{"compound": "hcp silver", "space_group": "#194", "method": "PBE+D3", "atomic volume [Å³ per atom]": 16.9, "experiment": "volume 17.81 Å³/atom (diffraction)"}